Computed values

crystal & symmetry & system & method & remark & result & experiment \\
\hline
HfTaNb2C4 & R3m & P substituting for C (next to 3 Hf and 3 Nb), 1 in 16 & DFT-PBEsol & - & D(E) averaged from about 0.4 eV below to about 0.4 eV above E$_F$ 0.286 states/eV per atom & - \\
barium titanium oxide & No. 12 & (001)-oriented surface, 12.1 Å slab & HISS+SOC & - & calculated bandgap energy 5.76 eV & bulk BaTiO3 (perovskite, P4mm): band gap 3.3 eV (approximate) \\
Ga3AlP4 & I-42m & Ge substituting for Ga (site 2 of 2), 1 in 15 & DFT-r2SCAN & - & a 5.466 angstrom; c lattice constant 10.91 angstrom; mean dopant–neighbour distance over the 4 closest atoms 2.393 angstrom; per-atom volume change ΔV/V$_0$ 0.216 % & - \\
BaY$_3$Ru & - & (001) film, ~13 Å thick, indexed on the ordered crystal's axes, outermost Ba replaced by La & DFT-HSE06 & - & calculated bandgap energy 0.00 eV & - \\
GdAgSi & No. 189 & (10-10)-oriented surface, 18.1 Å slab & DFT-PBEsol & - & work function 2.88 eV & - \\
MgZn$_5$S$_5$Te & No. 156 & As$_{\mathrm{S}}$ (site 5 of 5), 1 out of 15 & r²SCAN+D4 & doubtful & total spin moment m$_s$ of the cell 0.500 Bohr magnetons; maximum site-projected spin moment 0.065 Bohr magnetons & - \\
CaF2 & Fm-3m & (311) surface, 21.2 Å film & DFT-HSE06 & - & CBM depth below vacuum 1.20 eV & - \\
NiCu3Al6 & P3m1 & (11-20) surface, 8.2 Å film & DFT-PBEsol & - & work function 4.71 eV & - \\
Y2Ag2S2TeSe & P1 & - & DFT-r2SCAN & - & electron band mass 0.44 m_0 & - \\
Mg2Ac2Ge2IBr & P2/m & - & PET-OMat-S (machine-learned potential) & doubtful: it includes the strain energy of another functional's geometry & energy of mixing ΔE$_{mix}$ (reference states: MgAcGeBr and MgAcGeI, both in space group R-3m) -0.544 meV per atom & - \\
In3PAs2 & Pm & - & PET-OMat-S (machine-learned potential) & - & ΔE$_f$ -0.23 eV atom⁻¹ & - \\
RuIr$_3$Si$_2$ & No. 26 & - & DFT-r2SCAN & - & D(E) averaged from about 0.4 eV below to about 0.4 eV above E$_F$ 0.476 states/eV per atom & - \\
Zr$_3$Ru$_3$Ge$_2$Si & No. 189 & - & r²SCAN+SOC & - & atomic volume 16.2 A^3/atom & - \\
CaPdZn$_2$Ge & No. 44 & (100)-oriented surface, 6.2 Å slab & DFT-PBEsol & doubtful: the cell's symmetry or starting geometry may have kept it from a lower structure & D(E) averaged from about 0.2 eV below to about 0.2 eV above E$_F$ 0.524 states/eV per atom & - \\
Sr2Pt4Ga3Sb & P-4m2 & neutral Pt vacancy (site 1 of 3), 30-atom cell & SOGGA & - & D(E) averaged from about 0.4 eV below to about 0.4 eV above E$_F$ 0.410 states/eV per atom & - \\
Mg$_2$Pd$_3$Zn & No. 123 & (110)-oriented surface, 6.3 Å slab & DFT-HSE06 & - & D(E) averaged from about 0.2 eV below to about 0.2 eV above E$_F$ 0.324 states/eV per atom & - \\
ZrNi$_4$Ga & No. 216 & Cd$_{\mathrm{Ga}}$, 1 out of 4 & DFT (LDA) & doubtful: it includes the strain energy of another functional's geometry & substitutional energy 0.41 eV & - \\
Ta$_3$NbC & No. 12 & - & optB88-vdW & doubtful: it includes the strain energy of another functional's geometry & ΔE$_f$ -0.34 eV atom⁻¹ & - \\
MnNiCu$_2$ & No. 119 & - & DFT-r2SCAN & - & magnetic moment per atom 1.09 μ_B/atom & - \\
WTi$_2$C$_2$Si & No. 194 & Sn$_{\mathrm{Si}}$, 1 out of 8 & AM05 & doubtful: it includes the strain energy of another functional's geometry & substitutional energy 0.59 eV & - \\
CeNiAl$_4$ & No. 63 & - & HSEsol+SOC & - & calculated bandgap energy 0.00 eV & band gap 0 eV (a metal, no gap) \\
ZnV$_2$O$_4$ & No. 141 & Gd$_{\mathrm{V}}$, 1 out of 8 & DFT-PBEsol & not the ground state & D(E) averaged from about 0.4 eV below to about 0.4 eV above E$_F$ 0.559 states/eV per atom; degree of spin polarisation around E$_F$ 73.24 %; total spin moment m$_s$ of the cell 20.8 Bohr magnetons; maximum site-projected spin moment 6.756 Bohr magnetons & - \\
H2InAsO5 & P-1 & Sn substituting for As, 1 in 4 & DFT-PBEsol & - & total spin moment m$_s$ of the cell 1 Bohr magnetons; maximum site-projected spin moment 0.531 Bohr magnetons & - \\
Ba2LuScAu2Te6 & C2/m & - & DFT-PBEsol & - & ΔE$_f$ -1.16 eV atom⁻¹ & - \\
ordered chalcopyrite zinc tin diphosphide & - & B$_{\mathrm{Sn}}$, 1 out of 10 & DFT-r2SCAN & - & a 5.580 angstrom; c lattice constant 11.16 angstrom; mean dopant–neighbour distance over the 4 closest atoms 2.055 angstrom; per-atom volume change ΔV/V$_0$ -3.876 % & - \\
CuAlSeTe & No. 9 & Cl$_{\mathrm{Te}}$, 1 out of 8 & DFT-HSE06 & - & calculated largest gap near E$_F$ 2.003 eV; calculated HOMO-LUMO energy gap ΔE$_{HL}$ 0.000 eV & - \\
CoPt$_2$Cu & No. 160 & - & EAM (force field) & - & bulk modulus 193 GPa & - \\
Pb$_2$ZnO$_2$Cl$_2$ & No. 12 & - & r²SCAN+rVV10 & - & ΔE$_f$ -1.51 eV atom⁻¹ & - \\
ordered Mg$_{0.2}$Cd$_{0.2}$Hg$_{0.6}$Te & No. 44 & (010)-oriented surface, 4.6 Å slab & DFT-PBEsol & - & calculated bandgap energy 1.48 eV & - \\
K2HgSnSe4 & I-42m & (001) surface, 10.4 Å film & HISS & doubtful: it includes the strain energy of another functional's geometry & specific surface energy 0.65 J/m2 & - \\
Hf$_2$RuAl$_3$ & No. 166 & - & HSEsol & - & D(E) averaged from about 0.4 eV below to about 0.4 eV above E$_F$ 0.548 states/eV per atom & - \\
Li$_2$RaSiS$_4$ & No. 121 & - & DFT-HSE06 & - & calculated largest gap near E$_F$ 3.847 eV; calculated HOMO-LUMO energy gap ΔE$_{HL}$ 3.847 eV & - \\